Simulation summary

Crystal & Symmetry & Case & Method & Remark & Calculated lowest direct bandgap [eV] & experiment \\
\hline
TiPdSi & F4̄3m & (110) surface, 4.1 Å slab & PBEsol & doubtful: the gap is so narrow that the bands may be crossed or inverted & 0.325 & - \\
MoSeTe & P3̄m1 & 2D sheet, layer count 2 & HSE06@PBE & - & 1.767 & - \\
PbCdSeTe & R3m & - & rev-vdW-DF2 & - & 0.773 & - \\
ordered InAs₀.₇₅Sb₀.₂₅ & P3m1 & (112̄0) surface, 8.9 Å slab & PBE & - & 0.908 & - \\
MgZnO2 & - & (110) film, about 8 Å thick ({100} on the underlying cubic axes) & HSE06@PBE & - & 4.279 & - \\
alpha-germanium monoselenide & Pnma & 2D sheet, layer count 3 & PBE0@PBE & - & 2.026 & GeSe (Pnma): smallest direct gap = 1.52 eV (nanostructure, 4 layers, diffuse reflectance) \\
ordered Zr₀.₅Ti₀.₅O₂ & P2/c & - & LDA & - & 2.654 & Zr0.5Ti0.5O2 (alloy, Pbcn): band gap = 3.65 eV (diffuse reflectance at room temperature) \\
hieratite (potassium fluorosilicate) & - & (110) surface, 5.8 Å slab & HSE06@PBE & - & 8.795 & bulk K2SiF6 (Fm-3m): optical gap = 9.6 eV (powder, 7.3 K, exciton peak in synchrotron VUV luminescence excitation spectrum) \\